Calculated properties

crystal, symmetry, case, theory, remark, result, experiment
cubic barium titanium oxide, Pm3̄m, uniaxial strain ∥ [001]: +1%, LDA, -, density 6.243 g/cm³; mean distance to the nearest neighbour 2.139 Å; shortest distance from Ba to its first shell of neighbours 2.787 Å; longest distance from Ba to its first shell of neighbours 2.805 Å; mean transverse strain -0.251 %, "unstrained BaTiO3 (cubic perovskite, Pm-3m): density = 6 g/cm³ (approximate)"
triclinic As₃CoO₉Rb, P1, -, PBE+U, -, magnetic moment 0.21 μB per atom, -
rhombohedral ordered In₀.₅Ga₀.₅Se, R3m, +3% (0001) biaxial strain, PET-OMat-S+D3(BJ) (machine-learned potential), -, "energy relative to the unstrained cell 12.63 meV/atom; mean in-plane stress, positive in tension 2.392 GPa", -
tetragonal Ca₂FeMnSi₂, P4̄m2, -, GGA-PBE, -, magnetic moment 0.54 μB per atom, -
tetragonal ordered Hf₀.₂₅Zr₀.₇₅O₂, I4̄2m, "under biaxial strain of -3.6% in the (001) plane, other dimensions fixed", PW91, -, calculated smallest direct gap 4.345 eV, -
CSi2O6, C222, -, rSCAN, -, calculated band gap 6.66 eV, -
cubic chromium ditelluride, Pa3̄, -, LDA, doubtful: it includes the strain energy of another functional's geometry, energy relative to the octahedral (1T) structure 35.61 meV/atom, -
trigonal O₉RuSr₃TiZr, P3m1, uniaxial strain ∥ [0001]: -0.8%, GGA-PBEsol, "doubtful: the average over energy may be far from the value at the Fermi level itself, and can even change the other way", density of states within about 0.4 eV of the Fermi level 0.209 states/eV per atom; spin polarisation near the Fermi level -54.28 %, -
ordered Hf₀.₅Zr₀.₅Se₂, -, "ultrathin sheet, -2.4% in-plane uniaxial strain perpendicular to the shortest lattice vector", MACE-MPA-0+D3(BJ) (machine-learned potential), -, "energy relative to the unstrained cell 5.054 meV/atom; uniaxial stress, positive in tension -1.664 N/m", -
hcp Al, P63/mmc, "+1% biaxial strain in the (0001) plane, other dimensions held", EAM (force field), -, "energy relative to the unstrained cell 1.836 meV/atom; mean in-plane stress, positive in tension 1.681 GPa", -
monoclinic MoS₄Ti, P2/m, +1% (001) biaxial strain, LDA, -, "density of states within about 0.2 eV of the Fermi level 0.545 states/eV per atom; energy relative to the unstrained cell 2.328 meV/atom; mean in-plane stress, positive in tension 1.949 GPa", -
wurtzite InP, P63mc, -, GGA-PBEsol, without LO-TO splitting, highest zone-center phonon 326 cm⁻¹, "InP (zinc blende (B3), F-43m): highest zone-centre phonon = 306.9 cm⁻¹ (confocal micro-Raman)"
orthorhombic PSN, Pmm2, -, WC, doubtful: it includes the strain energy of another functional's geometry, formation energy -2.50 eV per atom, -
Sr2RuO2S2, Imm2, "+2% biaxial strain in the (001) plane, other dimensions held", GGA-PBEsol, -, "energy relative to the unstrained cell 10.07 meV/atom; mean in-plane stress, positive in tension 4.435 GPa", -
trigonal AlGa₃In₂N₆, P31m, -, PBE0, -, calculated band gap 3.12 eV, -
Ba3Sr, P63/mmc, -, GGA-PBEsol, -, density of states within about 0.2 eV of the Fermi level 1.603 states/eV per atom, -